Computed values

At the PBEsol level, the Zr-Ta-W-Re compound Zr2Ta2WRe in C2/m, no. 12 (remark: without LO-TO splitting) shows a highest optical phonon frequency at Γ of 256 cm⁻¹.

According to PBE+U, cesium vanadium tungsten oxide (CsVWO6) in Imma, no. 74 has a maximum atom-resolved spin moment of 0.000 μ_B.

According to r2SCAN, the Mn-Ag compound MnAg in Pm-3m, no. 221 (using the CdAg cell parameters) has a DOS near EF (about ±0.2 eV) of 0.454 states/eV per atom, a mean Fermi velocity ⟨vF⟩ of 8.614 10⁵ m/s, a DOS spin polarization near EF of -35.24 %, a Voigt–Reuss–Hill shear modulus of 27.23 GPa, a polycrystalline Young's modulus (Hill) of 69.68 GPa and an elastic stiffness coefficient c11 of 67.95 GPa.

At the MACE-MPA-0 (machine-learned potential) level, δ-hafnium mononitride (under biaxial strain of +1.5% in the (001) plane) shows a lowest optical phonon frequency at Γ (imaginary shown as negative) of 371.8 cm⁻¹.

According to GW (G0W0 from PBE), 1T-tin(IV) selenide has a theoretical Eg of 0.8 eV. In the lab, it shows a band gap of 1.21 eV (1T layered hexagonal (trigonal), 77.6 K, scanning tunneling spectroscopy).

According to CHGNet 0.3.0 (machine-learned potential), bismuth ruthenium iron oxide (BiRuFe2O6) in R3, no. 146 has an atomic volume of 12 A^3/atom.

At the PBEsol level, ordered Zr0.5Ti0.5O2 in C2/m, no. 12 (under biaxial strain of -0.75% in the (010) plane) shows an atomic volume of 13 A^3/atom.

According to GW (G0W0 from PBE), In2AlGaN4 in P3m1 (+1.6% uniaxial strain along [11-20]) has a theoretical min. direct gap of 1.306 eV.

At the PBE level, yttrium lutetium oxide (YLuO3) in P3m1, no. 156 (using the LaLuO3 cell parameters) shows an average Y-site bond length (7 nearest neighbors) of 2.445 Å.

At the PBEsol level, the La-Pd-In-Ga compound LaPdInGa in Cmmm, no. 65 shows a formation enthalpy of -0.7 eV atom⁻¹.

At the PBE level, lithium manganese iron oxide (Li2MnFeO4) in I-4m2, no. 119 (under uniaxial strain of +2% in the [110] direction, other dimensions fixed) shows a DOS near EF (about ±0.2 eV) of 0.399 states/eV per atom, a DOS spin polarization near EF of -40.03 %, a maximum atom-resolved spin moment of 3.815 μ_B, an elastic strain energy of 2.075 meV/atom and an axial stress under uniaxial loading (tensile positive) of 4.475 GPa.

According to TPSS, MoSeTe in P63mc (remark: doubtful: it includes the strain energy of another functional's geometry) has a formation enthalpy of -0.4 eV atom⁻¹.